AlB2-type ScB2 (space group P6/mmm), -1.5% uniaxial strain along [1-100] by MACE-MPA-0 (machine-learned potential) (remark: without LO-TO splitting) -> ω_max(Γ) 767 1/cm
NbWAl10 (space group P312, #149) by MACE-MPA-0 (machine-learned potential) (remark: without LO-TO splitting) -> ω_max(Γ) 347 1/cm
RbAu3NI (space group P3m1, #156) by PET-OMAD-S (machine-learned potential) (remark: without LO-TO splitting) -> ω_max(Γ) 514 1/cm
HgZn7S6Te2 (space group P3m1) by SevenNet-0 (machine-learned potential) (remark: without LO-TO splitting) -> ω_max(Γ) 296 1/cm
AgAl (space group P-6m2, #187), +2.4% biaxial strain in the (0001) plane by EAM (force field) (remark: doubtful: it relaxed to a cell whose proportions differ from the given one's by over 8%; without LO-TO splitting) -> ω_max(Γ) 242 1/cm
MgTiO3 (space group I4/mcm, #140) by DFT (LDA) (remark: without LO-TO splitting) -> ω_max(Γ) 902 1/cm; vs expt.: MgTiO3 (R-3): highest zone-centre phonon 714 cm⁻¹ (powder, 293 K, Raman spectroscopy)
ScInO3 (space group I4/mcm) by MACE-MPA-0+D3(BJ) (machine-learned potential) (remark: without LO-TO splitting) -> ω_max(Γ) 946 1/cm
ordered InP0.5As0.5 (space group P-4m2, #115), at 2 GPa by DFT (LDA) (remark: without LO-TO splitting) -> ω_max(Γ) 319 1/cm